Computed values

Q: What does GW (G0W0 from PBE) give for neutral interstitial S in Zn3Be2SSe4 (Cm) (calculated in a cell of 30 atoms)?
A: The calculated widest gap in the density of states around EF is 3.379 eV and the calculated energy gap between occupied and unoccupied states is 3.379 eV.

Q: What does PBEsol+D3(BJ) give for a neutral Sb monovacancy in ordered Na2AgP0.5Sb0.5 (Amm2) (calculated in a cell of 32 atoms)?
A: The calculated widest gap in the density of states around EF is 0.529 eV and the calculated energy gap between occupied and unoccupied states is 0.000 eV.

Task: estimate the DFT-r2SCAN result for Zn5MgSSe5 (Pm).
Answer: calculated widest gap in the density of states around EF 2.142 eV and calculated energy gap between occupied and unoccupied states 2.142 eV

Task: estimate the mBEEF result for Ce substituting for La (19-fold site) in Ti2La2SiO9 (C2/m) (substitution level 1/4) (remark: doubtful: the moment doesn't fit the electron count, so bands are partly filled on this k-mesh).
Answer: calculated widest gap in the density of states around EF 2.929 eV and calculated energy gap between occupied and unoccupied states 0.000 eV

Experimentally, Ba2In2O5 (Ima2) has an optical gap of 2.94 eV (at an unstated temperature, by diffuse reflectance spectroscopy, on a polycrystal).
Task: estimate the DFT-HSE06 result for Ba2In2O5 (barium indium oxide) (P4/mmm).
Answer: calculated widest gap in the density of states around EF 1.449 eV and calculated energy gap between occupied and unoccupied states 1.449 eV

Task: estimate the DFT-r2SCAN result for a neutral Li vacancy in LiSrP (P4/nmm) (24-atom cell).
Answer: calculated widest gap in the density of states around EF 1.337 eV and calculated energy gap between occupied and unoccupied states 0.000 eV

Task: estimate the PBEsol+D3(BJ) result for a neutral Cd-on-Mg antisite in MgCd2SnO4 (Amm2) (32-atom cell) (remark: doubtful: a label or description may not fit the structure that was computed).
Answer: calculated widest gap in the density of states around EF 0.583 eV

Task: estimate the DFT-HSE06 result for Mo substituting for Mg in chalcopyrite magnesium germanium diarsenide (substitution level 1/8) (remark: doubtful).
Answer: calculated widest gap in the density of states around EF 0.853 eV

Q: What does DD-r2SCANH give for Sr3Hf2O7 (Ccce)?
A: The calculated widest gap in the density of states around EF is 6.885 eV and the calculated energy gap between occupied and unoccupied states is 6.885 eV.

Task: estimate the DD-r2SCANH result for neutral Ni on the As site in BiNiAsO5 (P-1) (calculated in a cell of 32 atoms) (remark: doubtful).
Answer: calculated widest gap in the density of states around EF 1.715 eV

When undoped SrGa2S4 (orthorhombic layered, Fddd) is measured, the band gap is 3.93 eV (powder, UV-vis-NIR diffuse reflectance).
Q: What does DFT-HSE06 give for Na substituting for Sr in SrGa2S4 (strontium gallium sulfide) (Cccm) (substitution level 1/4)?
A: The calculated widest gap in the density of states around EF is 3.726 eV and the calculated energy gap between occupied and unoccupied states is 0.000 eV.

Task: estimate the DFT-HSE06 result for a neutral Sc vacancy (site 3 of 3) in Y2Sc3InN6 (Pmm2) (24-atom cell) (remark: doubtful: the moment doesn't fit the electron count, so bands are partly filled on this k-mesh).
Answer: calculated widest gap in the density of states around EF 1.190 eV, calculated energy gap between occupied and unoccupied states 0.000 eV, net spin magnetic moment per cell 1.749 μ_B and maximum spin magnetic moment on a single atom 0.455 μ_B